{"compound": "tetragonal Ti₃N₅", "space_group": "P4/mmm", "method": "PBEsol", "average volume per atom [Å^3/atom]": 10.3}
{"compound": "tetragonal K₂Na₆PdGa", "space_group": "P4/nmm", "method": "r2SCAN", "average volume per atom [Å^3/atom]": 39.3}
{"compound": "Mg3As2", "space_group": "Fdd2", "lab value": "Mg3As2 (Pn-3m): volume = 22.70 Å³/atom (diffraction)", "method": "r2SCAN+rVV10", "average volume per atom [Å^3/atom]": 22.9}
{"compound": "Ta3Be2GaC", "space_group": "P3m1", "method": "r2SCAN", "average volume per atom [Å^3/atom]": 13.7}
{"compound": "BaAl4SnTe8", "space_group": "C2", "method": "r2SCAN", "average volume per atom [Å^3/atom]": 34.8}
{"compound": "monoclinic LiSc₃As₂TeS", "space_group": "P2₁/m", "method": "r2SCAN", "average volume per atom [Å^3/atom]": 21.7}
{"compound": "hexagonal Hf₁₂Ti₈Be₂Ga₅Sb₉", "space_group": "P6̄2m", "method": "PBEsol", "average volume per atom [Å^3/atom]": 18.2}
{"compound": "orthorhombic Pd₂PtZnAl₂", "space_group": "Pmc2₁", "method": "r2SCAN", "average volume per atom [Å^3/atom]": 14.2}
{"compound": "orthorhombic AGS (AgGaS₂)", "space_group": "Pmc2₁", "lab value": "AgGaS2 (I-42d): volume = 21.30 Å³/atom (diffraction)", "method": "r2SCAN", "average volume per atom [Å^3/atom]": 21.5}
{"compound": "Ag2ScInTe4", "space_group": "I-42m", "method": "r2SCAN+rVV10", "average volume per atom [Å^3/atom]": 33.4}
{"compound": "orthorhombic InTaNF₃", "space_group": "Cmc2₁", "method": "HSE06", "average volume per atom [Å^3/atom]": 21.1}
{"compound": "hexagonal Sc₂Be₃Zn", "space_group": "P6₃/mmc", "method": "r2SCAN", "average volume per atom [Å^3/atom]": 13.8}
{"compound": "trigonal MnFe₆Ge₂", "space_group": "P3̄m1", "method": "r2SCAN", "average volume per atom [Å^3/atom]": 12.1}
{"compound": "monoclinic Li₄LuSc₃C₂O₄", "space_group": "C2/m", "method": "r2SCAN", "average volume per atom [Å^3/atom]": 10.7}
{"compound": "BaPbAl4O8", "space_group": "Ama2", "method": "r2SCAN", "average volume per atom [Å^3/atom]": 14.7}
{"compound": "tetragonal SnSiSe₄", "space_group": "I4̄2m", "method": "r2SCAN+rVV10", "average volume per atom [Å^3/atom]": 27.3}